DFT results

Crystal  Symmetry  System  Functional  Volume [Å³/atom]  expt.
Pt3Pd3Nb2  Pmmm  1/1 superlattice  r²SCAN  15.4  -
CoIr2PdSi2Ge2  Pm  1 + 1 superlattice  r²SCAN  14.4  -
Al2Pd  Fm-3m  -  PBEsol  17.1  -
SnIrS  P2_1/c  -  PET-OMat-S (machine-learned potential)  19.2  -
Pb4SrBa  P2/m  1/1 superlattice  HSE12s  36.5  -
rock-salt KBr  Fm-3m  -  AFQMC  34.7  volume 35.94 Å³/atom (diffraction)
TaNi2Al  Fm-3m  -  HSE06  13.1  -
RhTi3Hf2  R-3m  -  SevenNet-0 (machine-learned potential)  18.1  -
Au3GaSe4  I-42m  -  r2SCAN+D4  24.6  -
W4RuRhAg2  Pmma  2 + 2 superlattice  r²SCAN  15.4  -
NiPtCu6  P4/nmm  2 + 2 superlattice  EAM (force field)  11.7  -
TiCr2  Fd-3m  -  r²SCAN  13.2  TiCr2 (P63/mmc): volume 14.05 Å³/atom (diffraction)
PbCuNi2  Pmmn  -  PBEsol  13.6  -
2H-CuYO2  P6_3/mmc  -  BEEF-vdW  15.9  -
PbSnO2  Pmm2  3/3 superlattice  rev-vdW-DF2  19.2  -
IrGe  Pnma  -  LAK  16.1  volume 15.37 Å³/atom (diffraction)